First-principles data

PET-OMAD-S+D3(BJ) (machine-learned potential) predicts that sulfur (P21/c) has a volume per atom of 22.0 Å^3/atom. Experiment gives S (Fddd) a volume of 25.52 Å³/atom (diffraction).

LDA gives Nb2MnFeIr2Al2 (P-4m2) ((001)-plane biaxial strain: +0.75%) a volume per atom of 13.7 Å^3/atom.

PET-OMat-S (machine-learned potential) gives HfCr3C2N2 (C2/m) a volume per atom of 9.5 Å^3/atom.

GFN1-xTB (tight binding) gives Cu (Fm-3m) a volume per atom of 14.0 Å^3/atom. Measurements on Cu (Fm-3m) find a volume of 11.81 Å³/atom (diffraction).